Simulation summary

Crystal, Space group, Case, observed, Theory, Remark, Result
Mo2Ru4CuAl, R-3m, -, -, MACE-MPA-0 (machine-learned potential), -, G_VRH 71.78 GPa; Young's modulus E in the Hill approximation 198.5 GPa; elastic stiffness c11 431.6 GPa; elastic stiffness c12 234.3 GPa; elastic stiffness c13 183.8 GPa; elastic stiffness c33 467.4 GPa
CrWZr₄, P4/mmm, -, -, DFT-r2SCAN, without LO-TO splitting, top zone-centre optical mode 198 1/cm
Li2ZnBr4, I-4, -, -, LAK, doubtful, hole effective mass (harmonic mean over directions) 1.214 m0
chromium monoboride (CrB), Cmcm, -, -, DFT (LDA), -, N(E) within ~0.2 eV of EF 0.653 states/eV per atom; mean Fermi velocity ⟨vF⟩ 3.488 10⁵ m/s
BeMgSe₃Zn, P3m1, +3.6% [1-100]/[0001] shear strain, -, DFT-PBEsol, without LO-TO splitting, top zone-centre optical mode 516 1/cm
CaN₆, Fddd, -, -, DFT-r2SCAN, -, volume 13.2 Å^3/atom
MoN₆Ta₅, Imm2, -, -, DFT-PBEsol, -, N(E) within ~0.4 eV of EF 0.287 states/eV per atom; G_VRH 176.1 GPa; Young's modulus E in the Hill approximation 448.9 GPa; Hill-averaged Poisson ratio 0.275; polycrystalline longitudinal sound velocity 6.479 km s⁻¹; polycrystalline transverse sound velocity 3.611 km s⁻¹
carborundum (SiC), I2₁2₁2₁, at a pressure of 20 GPa, "SiC (phase not stated) at ambient pressure: density = 3.18 g/cm³ (ceramic, sintered)", DFT-r2SCAN, -, lattice constant a 4.224 Å; unit cell dimension b 4.340 Å; c lattice constant 8.765 Å; mass per unit volume 3.315 g cm⁻³; mean nearest-neighbour distance 1.743 Å; smallest first-neighbour distance of carbon 1.572 Å
O₂Y, P-1, -, O2Y (P21/c): volume = 17.16 Å³/atom (diffraction), HSEsol, -, volume 13.0 Å^3/atom
Hf2PdCu, P4/mmm, -, -, optB88-vdW, -, N(E) within ~0.2 eV of EF 0.922 states/eV per atom; mean Fermi velocity ⟨vF⟩ 3.300 10⁵ m/s
CdAu2F8, C2/m, -, -, DFT (LDA), doubtful, hole effective mass (harmonic mean over directions) 2.772 m0
CuGaMg₂Sr, I4mm, keeping the SrMg₂AuGa lattice, -, DFT-HSE06, -, N(E) within ~0.2 eV of EF 0.571 states/eV per atom
ordered W₀.₅Mo₀.₅Al, Pm, -, -, AM05, -, calculated band-gap energy 0.00 eV
AgCuZr, I4mm, -, -, PBEsol+SOC, -, N(E) within ~0.2 eV of EF 0.549 states/eV per atom
Al₃As₂N, I-4m2, -, -, PET-OMat-S+D3(BJ) (machine-learned potential), -, volume 17.6 Å^3/atom
AgAl₂Pt₂Ru, P-4m2, -, -, DFT-HSE06, -, lowest zone-center optical phonon frequency (negative if imaginary) 85.67 1/cm
Mg₂Se₄TeZn₃, R3m, -, -, r²SCAN+D3(BJ), -, formation energy -0.95 eV/atom
Sc2Se2Te, Immm, -, -, DFT-HSE06, -, calculated min. direct gap 2.117 eV
AlCu₂Ni₂, I4/mmm, -, -, DFT-r2SCAN, -, volume 11.3 Å^3/atom
IK₂O₆Y, Fm-3m, +2% (001) biaxial strain, -, MACE-MPA-0 (machine-learned potential), -, lowest zone-center optical phonon frequency (negative if imaginary) 95.44 1/cm
Ca₂PdSe, R-3m, -, -, DFT-r2SCAN, doubtful, hole effective mass (harmonic mean over directions) 0.177 m0
calcium dicarbide (CaC₂), P4₂/mnm, -, -, DFT-HSE06, -, calculated min. direct gap 3.536 eV
Ga6N3PAs2, P31m, -, -, SG4, -, formation energy -0.10 eV/atom
Be₂Zn, Fd-3m, -, -, PET-OMat-S (machine-learned potential), -, lowest zone-center optical phonon frequency (negative if imaginary) 165.6 1/cm